First-principles data

According to PET-OMAD-S (machine-learned potential), CaSnSSe (Pmm2) (remark: without LO-TO splitting) has a highest phonon wavenumber at q = 0 (without LO–TO splitting) of 198 cm-1.
At the PET-OMat-S (machine-learned potential) level, Ba₂Au₂Zn (Immm) (remark: without LO-TO splitting) shows a highest phonon wavenumber at q = 0 (without LO–TO splitting) of 158 cm-1.
According to SevenNet-l3i5 (machine-learned potential), K₂TiTaO₆ (Fm3̄m) (remark: without LO-TO splitting) has a highest phonon wavenumber at q = 0 (without LO–TO splitting) of 808 cm-1.
According to CHGNet 0.3.0 (machine-learned potential), CaMnS₂O₈ (C2/m) (remark: without LO-TO splitting) has a highest phonon wavenumber at q = 0 (without LO–TO splitting) of 1111 cm-1.
At the HSE06 level, Na₄RaP₂ (R3̄m) (-1% strain applied along the [11̄00] axis) (remark: without LO-TO splitting) shows a highest phonon wavenumber at q = 0 (without LO–TO splitting) of 247 cm-1.
At the r2SCAN level, Zn5S4Te (P3m1) (-3% uniaxial strain along [1-100]) (remark: without LO-TO splitting) shows a highest phonon wavenumber at q = 0 (without LO–TO splitting) of 343 cm-1.
At the PET-OMat-S (machine-learned potential) level, SrMg₄Sc (F4̄3m) (+1.6% strain applied along the [110] axis) (remark: without LO-TO splitting) shows a highest phonon wavenumber at q = 0 (without LO–TO splitting) of 304 cm-1.
When unstrained GaN (F-43m) is measured, the highest zone-centre phonon is 552 cm⁻¹. At the HSE06 level, rocksalt gallium nitride (Fm3̄m) ((110) in-plane biaxial strain of +3%) (remark: without LO-TO splitting) shows a highest phonon wavenumber at q = 0 (without LO–TO splitting) of 230 cm-1.
According to rev-vdW-DF2, LiRh2Si (Fm-3m) (remark: without LO-TO splitting) has a highest phonon wavenumber at q = 0 (without LO–TO splitting) of 495 cm-1.
According to PBEsol, rubidium calcium bromide (Pm3̄m) (remark: without LO-TO splitting) has a highest phonon wavenumber at q = 0 (without LO–TO splitting) of 214 cm-1.
According to rVV10, Ti₃S₅Se (R3) (in the Hf₃S₅Se lattice) (remark: without LO-TO splitting) has a highest phonon wavenumber at q = 0 (without LO–TO splitting) of 284 cm-1.
At the PBEsol level, Th2NAsO (P3m1) (+1.5% biaxial strain in the (0001) plane) (remark: without LO-TO splitting) shows a highest phonon wavenumber at q = 0 (without LO–TO splitting) of 488 cm-1.
According to PBEsol, BaAg₃Si (I4mm) (remark: without LO-TO splitting) has a highest phonon wavenumber at q = 0 (without LO–TO splitting) of 275 cm-1.
At the PET-MAD-S 1.6 (machine-learned potential) level, Ga₃AlAs₂Sb₂ (P3m1) (remark: without LO-TO splitting) shows a highest phonon wavenumber at q = 0 (without LO–TO splitting) of 366 cm-1.
According to PBEsol, Au2HgSnS3Te (Cm) (remark: without LO-TO splitting) has a highest phonon wavenumber at q = 0 (without LO–TO splitting) of 331 cm-1.
According to r2SCAN, zinc silicate phase II (remark: without LO-TO splitting) has a highest phonon wavenumber at q = 0 (without LO–TO splitting) of 926 cm-1.
At the optPBE-vdW level, TiNi₂P₂ (I4/mmm) (remark: without LO-TO splitting) shows a highest phonon wavenumber at q = 0 (without LO–TO splitting) of 504 cm-1.
At the r2SCAN level, Nb₂Cr₃Mo (R3̄m) (+1% biaxial (0001) strain at constant perpendicular cell length) (remark: without LO-TO splitting) shows a highest phonon wavenumber at q = 0 (without LO–TO splitting) of 380 cm-1.
According to MACE-MPA-0 (machine-learned potential), Y₂Se₂Te (P3̄m1) (in the Y₂S₂Te lattice) (remark: without LO-TO splitting) has a highest phonon wavenumber at q = 0 (without LO–TO splitting) of 207 cm-1.
At the r2SCAN level, In₂SnTe (I4̄2d) (remark: without LO-TO splitting) shows a highest phonon wavenumber at q = 0 (without LO–TO splitting) of 196 cm-1.
At the r2SCAN level, Co₂IrSi₃ (P4/mmm) (remark: without LO-TO splitting) shows a highest phonon wavenumber at q = 0 (without LO–TO splitting) of 444 cm-1.
According to HSE06, NiAlGe (F-43m) (+1.6% uniaxial strain along [110]) (remark: without LO-TO splitting) has a highest phonon wavenumber at q = 0 (without LO–TO splitting) of 294 cm-1.
According to PBEsol, Au₃Cu (P4/mmm) (remark: without LO-TO splitting) has a highest phonon wavenumber at q = 0 (without LO–TO splitting) of 201 cm-1.
According to HSE12, MgSc3O (Pm-3m) (+4.5% shear strain between [110] and [001]) (remark: without LO-TO splitting) has a highest phonon wavenumber at q = 0 (without LO–TO splitting) of 411 cm-1.